Computed values

[MS-B86bl] AuCuSb [F-43m, no. 216]: enthalpy of formation = -0.02 eV/atom
[DFT (LDA)] N6Nb5V [R32, no. 155]: DOS near EF (about ±0.4 eV) = 0.185 states/eV per atom
[DFT (LDA)] phi-AgIn2, at 2 GPa: DOS near EF (about ±0.2 eV) = 0.394 states/eV per atom
[DFT (r2SCAN)] L12 NbRh3, under biaxial strain of -3% in the (111) plane: mean atomic volume = 13.8 Å³/atom [observed: unstrained NbRh3 (Pm-3m): volume 14.34 Å³/atom (diffraction)]
[MACE-MPA-0 (machine-learned potential)] Ti4Zn [I4/mmm, no. 139], under biaxial strain of +1.2% in the (100) plane: E(ε) − E(0) = 3.008 meV/atom, mean biaxial stress (tension positive) = 2.386 GPa
[MACE-MPA-0 (machine-learned potential)] InGaPSb [P3m1], +2.25% shear strain between [0001] and [1-100] (remark: without LO-TO splitting): top zone-centre optical mode = 316 1/cm
[DFT (r2SCAN)] B2 CoGa [Pm-3m]: B0 = 201 GPa
[PET-OMat-S (machine-learned potential)] Ti8CuAgZn2 [I4/mmm]: B0 = 106 GPa